Computed values

formula	symmetry	case	functional	remark	result	experimental value
cesium manganese iodide	P6_3/mmc	-	DFT-r2SCAN	-	largest atomic moment 4.54 μB; magnetisation 0.00 T; lead of parallel spins over the best other order -28 meV per magnetic atom	ordered moment 3.7 μB (powder, for Mn, neutron diffraction)
Zn3Al2Te6	C2	-	HSEsol	-	calculated band gap 2.3 eV	-
Hf9Re4Fe	P6_3/mmc	-	DFT-r2SCAN	the magnetic order is undecided	magnetic moment 0.0 μB per atom	-
CsTlPdF6	F-43m	-	DFT-r2SCAN	-	magnetic moment 0.0 μB per atom	-
Cs2Cr3TiO12	R32	-	DFT-r2SCAN	-	density 3.77 g/cm³; energy above competing phases 29 meV/atom; cohesive energy 4.97 eV/atom	-
lithium potassium tungstate	P6_3	-	DFT-r2SCAN	-	density 4.00 g/cm³; energy above competing phases 14 meV/atom; cohesive energy 5.50 eV/atom	-
Cs4Rb3Ni2F11	I4/mmm	-	DFT-r2SCAN	-	density 4.68 g/cm³; energy above competing phases 11 meV/atom; cohesive energy 3.94 eV/atom	-
Ge2SeI2	R-3m	-	DFT-HSE06	-	calculated least direct gap 1.45 eV	-
Sc2TiPt5	I4/mmm	-	DFT-PBE	-	density 14.10 g/cm³; cohesive energy 6.11 eV/atom; states at Fermi level 0.77 per eV per atom	-
TiRu2Os3Al4	P4/mmm	-	DFT-r2SCAN	-	formation energy -0.6 eV per atom	-
LiYZnBi2	P3m1	-	DFT-r2SCAN	-	density 7.24 g/cm³; cohesive energy 2.93 eV/atom	-
Ag4NiPd3F12	R3	-	r2SCAN+U	-	calculated least direct gap 1.66 eV	-
Sc4Be3Ge4	R3m	-	DFT-r2SCAN	-	formation energy -0.7 eV per atom	-
LiAlSi3O8	P1	-	DFT-r2SCAN	-	density 2.20 g/cm³; cohesive energy 6.23 eV/atom	LiAlSi3O8 (phase not stated): density 2.41 g/cm³
thorium nitride chloride	P4/nmm	-	DFT-r2SCAN	-	density 7.97 g/cm³; energy above competing phases -315 meV/atom; cohesive energy 6.43 eV/atom	-
iron(III) iodate	P6_3	-	DFT-r2SCAN	-	formation energy -0.5 eV per atom	-
Hf5CoIn2	I4/mcm	-	DFT-r2SCAN	-	volume 21 Å³ per atom	-
barium lutetium tantalate	Fm-3m	-	DFT-r2SCAN	-	formation energy -3.5 eV per atom	-
BaAl2Se4	I422	-	GLLB-SC	-	calculated band gap in GLLB-SC 5.43 eV	-
Na6SbOI	F-43m	-	r2SCAN+rVV10	-	magnetic moment 0.0 μB per atom	-
gold(I) chloride	Ibam	-	DFT-r2SCAN	-	density 7.26 g/cm³; energy above competing phases 26 meV/atom; cohesive energy 2.65 eV/atom	AuCl (I41/amd): density 7.6 g/cm³, cohesive energy 526 kJ/mol (heats of formation)
zirconium monohydride	P4_2/m	-	DFT-r2SCAN	-	volume 12 Å³ per atom	ZrH (P42/mmc): volume 13.01 Å³/atom (diffraction)
titanium trisulfide	P2_1/m	-	DFT-HSE06	-	magnetic moment 0.0 μB per atom	-
Sn2SbSe2I3	C2/m	-	r2SCAN+rVV10	-	magnetic moment 0.0 μB per atom	-
KCo2As2	I4/mmm	-	r2SCAN+rVV10	-	shear modulus 38 GPa; Young's modulus 94 GPa	-
PtPoO4	Cmmm	-	r2SCAN+rVV10	-	density 9.94 g/cm³; energy above competing phases 109 meV/atom; cohesive energy 4.13 eV/atom; states at Fermi level 0.07 per eV per atom	-
NbAuAl	P4_122	-	DFT-r2SCAN	-	density 10.66 g/cm³; energy above competing phases -52 meV/atom; cohesive energy 4.87 eV/atom; states at Fermi level 0.45 per eV per atom	-
KFe2S3	Cmcm	-	DFT-r2SCAN	-	formation energy -0.9 eV per atom	-
TiMn2Au2	I4/mmm	-	DFT-r2SCAN	-	volume 16 Å³ per atom	-
protactinium diphosphide	P4/nmm	-	DFT-r2SCAN	-	calculated band gap 0.0 eV	-
Cu2SnBr6	P-1	-	the Wannier-Mott model (on r2SCAN's masses and permittivity)	-	calculated binding energy of the exciton that the optical gap counts 0.03 eV	-
nickel trifluoride	R-3	temperature: 800	PET-OMat	-	mean linear thermal expansion from 300 K to 800 K in dynamics under a universal potential 32.7 10⁻⁶/K; largest less least expansion among the cell's axes, from 300 K to 800 K, in dynamics under a universal potential 6.7 10⁻⁶/K	-